DFT-r2SCAN gives ZnTiI6 in R-3 a calculated energy band gap of 0.61 eV. DFT-PBE predicts that CsNa2CuTe2 in P4mm has a calculated energy band gap of 0.55 eV. DFT-PBEsol predicts that a sheet of Sn4S5Te2Se (+1% biaxial strain in its plane) has a calculated energy band gap of 0.00 eV. PBE0@PBE predicts that ordered Mg0.5Cd0.5HfO3 in R3 has a calculated energy band gap of 6.02 eV. DFT-r2SCAN gives La2CoIn5Ga5 in I-4m2 (+1% biaxial strain in (100), no Poisson relaxation) a calculated energy band gap of 0.00 eV. HSE06@PBE gives MgZn2S3 in P3m1 a calculated energy band gap of 3.35 eV. DFT-PBE predicts that Ti2VCu3 in P3m1 (at p = 15 GPa) has a calculated energy band gap of 0.00 eV. GW (G0W0 from PBE) predicts that ordered Mg0.5Hg0.5S in R3m has a calculated energy band gap of 1.50 eV. DFT (LDA) predicts that L12 Pt3Ag in Pm-3m (+0.5% biaxial strain in the (110) plane) has a calculated energy band gap of 0.00 eV. DFT-HSE06 predicts that CSi3O8 in P3m1 has a calculated energy band gap of 6.94 eV. DFT (LDA) predicts that Ni4N in P-43m (+2% biaxial strain in the (001) plane) has a calculated energy band gap of 0.00 eV. PBE+D3(BJ) gives ordered MoSe1.5Te0.5 in P3m1 (-1.5% (0001) biaxial strain) a calculated energy band gap of 0.62 eV. In experiments on MoSe1.5Te0.5 (alloy, P63/mmc), the optical gap is 1.42 eV (1 layer, photoluminescence peak). DFT (LDA) gives rock-salt magnesium sulfide a calculated energy band gap of 2.48 eV. DFT-PBE gives δ-HAlO2 in Pmn21 a calculated energy band gap of 5.65 eV. LAK predicts that Ru4Pt in P-3m1 has a calculated energy band gap of 0.00 eV. DFT-HSE06 gives B1 scandium nitride (uniaxial strain ∥ [001]: +3%, transverse dimensions constant) (remark: doubtful: the step to a band edge, which was taken from another method's bands, may not hold here) a calculated energy band gap of 0.96 eV. Experiment gives unstrained ScN (Fm-3m) a band gap of 0.9 eV. DFT (LDA) predicts that GaBP2 in P-4m2 (remark: doubtful: the gap is so narrow that the bands may be crossed or inverted) has a calculated energy band gap of 0.12 eV. DFT-HSE06 predicts that ordered Na0.5Li0.5LaTi2O6 in P1 has a calculated energy band gap of 3.81 eV. DFT-PBE predicts that STO in P4mm has a calculated energy band gap of 1.79 eV. In the lab, SrTiO3 (perovskite) shows a band gap of 3.2 eV (approximate value). DFT-HSE06 predicts that NaBiSn2O6 in P4/mmm has a calculated energy band gap of 3.48 eV. DFT-r2SCAN gives LiAg2In in Fm-3m (lattice fixed to that of LiAg2Ge) a calculated energy band gap of 0.00 eV. HSE03 gives SnSi2O6 in C2 a calculated energy band gap of 5.00 eV. GW (G0W0 from PBE) predicts that indium monosulfide in P-6m2 has a calculated energy band gap of 1.39 eV. Experiment gives InS (Pnnm) a band gap of 1.9 eV (single crystal, 300 K, optical measurements). DFT-HSE06 predicts that 3C-silicon carbide in F-43m (-2% (111) biaxial strain) has a calculated energy band gap of 2.24 eV. As measured, unstrained SiC (3C, F-43m) has a band gap of 2.4 eV (300 K).